PET-OMAD-S (machine-learned potential) predicts that La2Pd2SnZn [Pc] ((100) biaxial strain, ε = +1.2%) (remark: doubtful: it relaxed to a cell whose proportions differ from the given one's by over 8%) has a volume of 23.2 Å³ per atom. PW91 predicts that 2H-GeSi (-1% strain applied along the [1-100] axis) has a volume of 22.0 Å³ per atom. DFT (PBEsol) gives Al2InN3 [Cmc21] (+1.5% strain applied along the [001] axis) a volume of 12.0 Å³ per atom. SevenNet-l3i5 (machine-learned potential) gives AlN4Sc3 [Pm] ((010) biaxial strain, ε = -3%) (remark: doubtful) a volume of 12.5 Å³ per atom. DFT (PBE) gives CoNiRuSi6 [P3m1] a volume of 13.8 Å³ per atom. DFT (PBEsol) predicts that cubic Hf3N4 [I-43d] has a volume of 10.5 Å³ per atom. In experiments on it, the volume is 10.75 Å³/atom (diffraction). PBE+D3(BJ) predicts that AsBrMo [R3m] (under 0.5 GPa) has a volume of 19.6 Å³ per atom. DFT (PBEsol) gives Ge5Pb [P21] a volume of 22.6 Å³ per atom. DFT (PBE) gives AlGaSb2 [R3m] a volume of 30.2 Å³ per atom. DFT (PBEsol) gives WTiO4 [Cmmm] (-0.5% biaxial strain in the (100) plane) a volume of 10.6 Å³ per atom. PBE+D3(BJ) predicts that ZrCl4 (zirconium tetrachloride) [P2/c] ((010) biaxial strain, ε = -1.2%) has a volume of 27.1 Å³ per atom. Experiment gives unstrained ZrCl4 (P2/c) a volume of 27.82 Å³/atom (diffraction). PET-OMat-S (machine-learned potential) gives CrTiN2 [P4/mmm] (-3% uniaxial strain along [001]) a volume of 9.1 Å³ per atom. DFT (PBE) gives HfO8Si2W [Pm] a volume of 10.0 Å³ per atom. GFN1-xTB (tight binding) predicts that GeSi3Sn4 [R3m] ((0001) biaxial strain, ε = -0.5%) has a volume of 27.6 Å³ per atom. r²SCAN+rVV10 predicts that W2Re2SeTe7 [P3m1] has a volume of 25.2 Å³ per atom. SevenNet-l3i5 (machine-learned potential) gives FeMn [Pm-3m] a volume of 11.1 Å³ per atom.